At the DFT-r2SCAN level, a N-on-C substitution (N_C) in Ge5Si2C (Cmm2) (1-in-4 replacement) shows a DOS near EF (about ±0.4 eV) of 0.120 states/eV per atom.
According to DFT-r2SCAN, a Sn-on-Si substitution (Sn_Si) in LaMn2BSi2 (P4/mmm) (1-in-8 replacement) has an a-axis length of 4.017 Å, a lattice parameter c of 5.589 Å, an average of the 6 shortest interatomic distances from the doping site of 2.692 Å and a volume change per atom of 2.781 %.
According to r²SCAN+rVV10, a nanosheet of ZrNiBi (Cmcm) (N = 2 layers) has a calculated bandgap energy of 0.00 eV.
At the r²SCAN+SOC level, CaAu2AgAl2(11-20) surface (P-3m1) (film thickness 8.9 Å) (remark: doubtful: it includes the strain energy of another functional's geometry) shows a γ_surf of 1.08 J/m².
According to PBEsol+D3, Cd2HgS3(100) surface (Cmc21) (film thickness 12.4 Å) has an ionization potential (IP) of 5.87 eV.
At the MACE-MPA-0 (machine-learned potential) level, MgCeSn2 (I-42m) shows a Voigt–Reuss–Hill shear modulus of 26.38 GPa, a Hill-averaged Young's modulus of 67.67 GPa, a single-crystal elastic constant C11 of 87.96 GPa, a single-crystal elastic constant C12 of 33.32 GPa, a single-crystal elastic constant C13 of 36.16 GPa and a single-crystal elastic constant C33 of 79.81 GPa.
According to DFT-PBEsol, La2Mn2CGe2 (C2/m) has a shortest nearest-neighbor distance of 1.804 Å.
At the DFT-PBEsol level, BaN3Cl(010) surface (P21/m) (film thickness 8.9 Å) shows an electron affinity (EA) of 1.66 eV.
According to DFT (LDA), the (010) surface of Zn3SeTe2 (Cc) (6.3 Å film) has an electron affinity (EA) of 3.71 eV.
At the HSE12s level, VMoAs4(010) surface (Cm) (film thickness 9.8 Å) shows an electron work function of 4.69 eV.
According to DFT-PBEsol, RuPSe(010) surface (P21/c) (film thickness 5.9 Å) has a γ_surf of 1.38 J/m².
According to DFT-r2SCAN, Ga4AlAs5(100) surface (Imm2) (film thickness 4.0 Å) has a γ_surf of 0.60 J/m².
At the DFT-r2SCAN level, BaAuGa2(001) surface (Cmcm) (film thickness 10.8 Å) shows an avg. NN distance rNN of 2.780 Å, a slab thickness between the outermost nuclei of 9.252 Å and a shortest nearest-neighbor distance of 2.511 Å.
At the DFT-r2SCAN level, Y3AuZn2(11-20) surface (P-3m1) (film thickness 7.5 Å) shows a DOS near EF (about ±0.2 eV) of 0.946 states/eV per atom.
At the DFT-PBEsol level, CdSbO3 (R3) shows an a-axis length of 5.665 Å and a lattice parameter c of 14.57 Å.
According to optB88-vdW, a Sn-on-Al substitution (Sn_Al) in Ti2AlC MAX phase (P63/mmc) (12.5% Sn doping) has a DOS near EF (about ±0.4 eV) of 0.399 states/eV per atom.
According to DFT-PBEsol, UPdAu4 (F-43m) has an a-axis length of 7.611 Å, a volumetric mass density of 17.06 g/cm³, an avg. NN distance rNN of 2.841 Å and a mean bond length at the Pd site for 16-fold coordination of 3.190 Å.
At the HISS+SOC level, the (010) surface of MgCdZn3Te5 (Cm) (6.6 Å film) (remark: doubtful: the step to a band edge, which was taken from another method's bands, may not hold here) shows a calculated bandgap energy of 2.61 eV.
According to v2-sregTM, the (101) surface of ScTiP (P4/nmm) (13.1 Å film) has an electron work function of 3.24 eV.
At the r²SCAN+D3(BJ) level, Ca2MoN3(100) surface (P-1) (film thickness 9.8 Å) shows a γ_surf of 1.36 J/m².
According to PET-OMAD-S (machine-learned potential), neutral C on the N site (C_N) in Nb6C3N (R3) (supercell size: 40 atoms, reference: pure elements) has a formation energy of 1.49 eV.
At the DFT-r2SCAN level, RbCl2F(110) surface (P4/mmm) (film thickness 8.4 Å) shows a calculated minimum direct band gap of 2.829 eV.
At the OFR2 level, Ru2Co2Cu4Al7Cd (Imm2) (middle pair) shows a DOS near EF (about ±0.4 eV) of 0.330 states/eV per atom.
At the sX-LDA level, the (111) surface of L12 YPd3 (Pm-3m) (11.7 Å film) shows a DOS near EF (about ±0.2 eV) of 0.283 states/eV per atom.
Experimentally, undoped GaSe (R3m) has a band gap of 2.01 eV (295 K, photoluminescence peak). At the HISS level, a Rh-on-Ga substitution (Rh_Ga) (site 1 of 2) in gamma-GaSe (R3m) (1-in-14 replacement) shows a calculated max. energy gap near EF of 0.996 eV, a calculated energy separation between the highest filled and lowest empty states of 0.996 eV, a total magnetic moment per cell of 2 Bohr magnetons and a maximum local spin moment of 1.272 Bohr magnetons.
According to DFT-HSE06, Al substituting for Zn (6-fold site) in SrZn5 (P6/mmm) (1 in 30) has a ΔE_sub of 0.05 eV.
At the GFN1-xTB (tight binding) level, Zr5S8 (R-3m) (remark: doubtful: it relaxed to a cell whose proportions differ from the given one's by over 8%) shows a DOS near EF (about ±0.4 eV) of 2.400 states/eV per atom.
At the r²SCAN+D3(BJ) level, F substituting for O (site 2 of 2) in NaHgPO4 (Cmcm) (1 in 16) shows a ΔE_sub of 0.21 eV.
At the r²SCAN+rVV10 level, NaTlO2(101) surface (I41/amd) (film thickness 12.8 Å) shows an ionization potential (IP) of 4.91 eV.
According to M08-HX, GaB2P2Sb (P3m1) has a calculated max. energy gap near EF of 2.830 eV and a calculated energy separation between the highest filled and lowest empty states of 2.830 eV.
According to DFT (LDA), Nb6WIr (Amm2) has a DOS near EF (about ±0.4 eV) of 0.711 states/eV per atom.
According to DFT-HSE06, D03 Ta3W (Fm-3m) has a calculated bandgap energy of 0.00 eV.